Computed values

zincblende GeC (F-43m)
functional: DFT (PBEsol)
incompressibility: 186 GPa

MoTa2CN2 (Amm2)
functional: DFT (r2SCAN)
unit cell dimension a: 2.891 Å
unit-cell edge length b: 9.144 Å
lattice constant c: 5.170 Å
crystal density: 12.10 g/cc
average distance from each atom to its closest neighbor: 2.064 Å
minimum distance between any two atoms: 2.007 Å

Si3GeO8 (C2/m)
functional: DFT (PBE)
crystal density: 4.624 g/cc
average distance from each atom to its closest neighbor: 1.794 Å
unit cell dimension a: 8.601 Å
unit-cell edge length b: 5.518 Å
lattice constant c: 4.312 Å
angle between the a and c axes of the conventional cell: 90.44 degrees

double perovskite NbYBa2O6
functional: MACE-MPA-0 (machine-learned potential)
volume: 15.7 Å³/atom
expt.: volume = 14.99 Å³/atom (diffraction)

hcp Y(0001) surface (P6_3/mmc), slab thickness = 16.7 Å
functional: DFT (PBE)
calculated Eg: 0.00 eV
expt.: bulk Y (α, P63/mmc): band gap = 0 eV (a metal, no gap)

SnGeS2(010) surface (Cm), slab thickness = 5.9 Å
functional: vdW-DF2
remark: doubtful: it includes the strain energy of another functional's geometry
E_surf: 0.40 J/m2

α-GeTe(11-20) surface (R3m), slab thickness = 8.4 Å
functional: DFT (PBEsol)
electron affinity: 3.97 eV
expt.: GeTe (R3m): electron affinity = 4.2 eV (2e+20 carriers per cm³, from Al-Al2O3-GeTe junction, tunnelling)

AlGaIn2N4 (Pm), neutral gallium on the aluminum site (Ga_Al), calculated in a cell of 32 atoms
functional: DFT (PBE)
mean outward relaxation of the nearest neighbours around the defect: 0.062 Å
maximum atomic displacement in the host lattice: 0.064 Å

ScCoSi (Pnma), (010) surface, 5.9 Å film
functional: DFT (PBEsol)
work function φ: 4.22 eV

InGa3Se4 (P3m1), neutral Se vacancy (site 2 of 4), 32-atom cell, from the pure elements
functional: r²SCAN+rVV10
remark: doubtful: it includes the strain energy of another functional's geometry
energy of formation: 3.43 eV

Pt4CoRu2Ge2Si2 (P3m1)
functional: DFT (PBEsol)
calculated Eg: 0.00 eV

PbMgLi2(0001) surface (P6_3/mmc), slab thickness = 4.3 Å
functional: r²SCAN+D3(BJ)
remark: doubtful: it includes the strain energy of another functional's geometry
E_surf: 0.51 J/m2

TiSi (Cmmm)
functional: DFT-LDA
ΔHf: -0.60 eV per atom
expt.: TiSi (Pnma): formation enthalpy = -39.2 kcal/mol, or -0.85 eV/atom (298 K)

Ga3InN4 (P3m1)
functional: PBE0
calculated width of the largest electronic gap close to EF: 2.575 eV
calculated E_LUMO − E_HOMO: 2.575 eV
expt.: In0.25Ga0.75N (alloy, wurtzite, P63mc): band gap = 2.71 eV (film, spectroscopic ellipsometry)

BaAlSiH (P3m1), (11-20) surface, 4.3 Å film
functional: DFT (PBE)
electron affinity: 3.15 eV

AlGa3As3Sb (Pmm2)
functional: DFT (PBEsol)
ΔHf: -0.27 eV per atom